{"compound": "orthorhombic ClCrO4Sr2", "space_group": "Pbcm", "system": "Se at the Cl position (SeCl), on 1 of 4 sublattice sites", "method": "r²SCAN", "remark": "doubtful: it includes the strain energy of another functional's geometry", "substitution energy E_sub [eV]": 2.83}
{"compound": "trigonal Al5GaN6", "space_group": "P31m", "system": "(10-10) face, 9.4 Å slab", "method": "WC", "valence band maximum below the vacuum level [eV]": 5.87}
{"compound": "tetragonal AlAs2Ga2P", "space_group": "I-4m2", "system": "Hg at the Al position (HgAl), on 1 of 5 sublattice sites", "method": "PBE+D3(BJ)", "calculated maximum gap around the Fermi energy [eV]": 1.118, "calculated gap between the highest occupied and lowest unoccupied levels [eV]": 0.000}
{"compound": "TiSi", "space_group": "Cmmm", "system": "(100) surface, 7.3 Å film", "method": "BLYP", "E_vac − EF [eV]": 3.20}
{"compound": "Co23B6", "space_group": "Fm-3m", "system": "Fe substituting for Co (next to 4 Co), 1 in 23", "method": "MACE-MPA-0 (machine-learned potential)", "substitution energy E_sub [eV]": -0.38}
{"compound": "PbFCl-type ClFSr", "system": "O at the F position (OF), 12.5% O doping", "method": "PBEsol+SOC", "cell spin magnetic moment [Bohr magnetons]": 0.999, "maximum site-projected spin moment [Bohr magnetons]": 0.745}
{"compound": "monoclinic GeN2OSi", "space_group": "Cc", "method": "MACE-MPA-0+D3(BJ) (machine-learned potential)", "volume per atom [Å³/atom]": 13.0}
{"compound": "rhombohedral Bi2GeSe2Te2", "space_group": "R3m", "system": "S at the Se position (SSe) (next to 6 Bi), on 1 of 8 sublattice sites", "method": "rev-vdW-DF2", "remark": "doubtful: the k-points may have missed a band edge, or a crossing of bands", "calculated maximum gap around the Fermi energy [eV]": 0.297, "calculated gap between the highest occupied and lowest unoccupied levels [eV]": 0.297}
{"compound": "orthorhombic CoCuRu2", "space_group": "Pmmm", "system": "(110) face, 4.2 Å slab", "method": "PBEsol", "remark": "doubtful", "density of states within about 0.2 eV of the Fermi energy [states/eV per atom]": 1.334}
{"compound": "orthorhombic Ge2PbSi", "space_group": "Pmm2", "method": "PBEsol", "a [Å]": 4.150, "cell length b [Å]": 4.187, "lattice parameter c [Å]": 5.990, "crystal density [g/cm^3]": 6.071, "average nearest-neighbor distance [Å]": 2.517, "mean separation ⟨d⟩ between lead and its 4 closest neighbors [Å]": 2.655}
{"compound": "scheelite-type PbWO4", "space_group": "I41/a", "system": "(001) surface, 8.7 Å film", "method": "LDA", "valence band maximum below the vacuum level [eV]": 6.96}
{"compound": "tetragonal GeO4Zr", "space_group": "I41/a", "system": "(001) face, 10.5 Å slab", "method": "PBE", "valence band maximum below the vacuum level [eV]": 7.48}
{"compound": "tetragonal Co4Fe5Ni", "space_group": "P4/mmm", "system": "(110) face, 7.9 Å slab", "method": "WC", "E_vac − EF [eV]": 4.66}
{"compound": "trigonal CSn", "space_group": "P3m1", "method": "HSE06+D3(BJ)", "calculated maximum gap around the Fermi energy [eV]": 1.522, "calculated gap between the highest occupied and lowest unoccupied levels [eV]": 1.522}
{"compound": "cubic Cl6K2W", "space_group": "Fm-3m", "method": "r²SCAN", "crystal density [g/cm^3]": 3.378, "average nearest-neighbor distance [Å]": 2.610, "a [Å]": 9.773, "mean separation ⟨d⟩ between potassium and its 12 closest neighbors [Å]": 3.456, "observed": "a = 9.88 Å (K2PtCl6 type)"}
{"compound": "monoclinic MoS3Se3W2", "space_group": "Cm", "system": "atomically thin sheet, 2-layer", "method": "HSE06@PBE", "remark": "doubtful", "CBM depth below vacuum [eV]": 3.81}
{"compound": "orthorhombic NiSi2Zr", "space_group": "Pmn21", "system": "(010) face, 17.2 Å slab", "method": "LDA", "E_vac − EF [eV]": 3.14}
{"compound": "tetragonal CuS4Ti2", "space_group": "I41/amd", "system": "Sn at the Ti position (SnTi), on 1 of 8 sublattice sites", "method": "PBEsol", "substitution energy E_sub [eV]": 2.81}
{"compound": "WMo2C3", "space_group": "P-6m2", "system": "(11-20) surface, 4.3 Å film", "method": "r²SCAN", "density of states within about 0.2 eV of the Fermi energy [states/eV per atom]": 0.619}
{"compound": "cubic ordered AlAs0.25P0.75", "space_group": "P-43m", "method": "r²SCAN", "me* [m_0]": 0.30}
{"compound": "hexagonal ordered Na0.75Li0.25S", "space_group": "P-6m2", "system": "(11-20) face, 6.5 Å slab", "method": "vdW-DF", "CBM depth below vacuum [eV]": 2.74}
{"compound": "ordered In0.25Ga0.75S", "system": "atomically thin sheet", "method": "PET-MAD-S 1.6 (machine-learned potential)", "E_f [eV per atom]": -0.75}
{"compound": "rhombohedral Bi2STe2", "space_group": "R-3m", "system": "atomically thin sheet, 3-layer", "method": "HSE06@PBE", "calculated Eg (direct) [eV]": 0.697, "observed": "bulk Bi2STe2 (R-3m): band gap 0.22 eV (polycrystal, from the Seebeck coefficient against temperature)"}
{"compound": "hexagonal Ge3Ti3V2", "space_group": "P63/mcm", "system": "W at the vanadium position (W_V), on 1 of 8 sublattice sites", "method": "LAK", "remark": "doubtful: it includes the strain energy of another functional's geometry", "substitution energy E_sub [eV]": 0.89}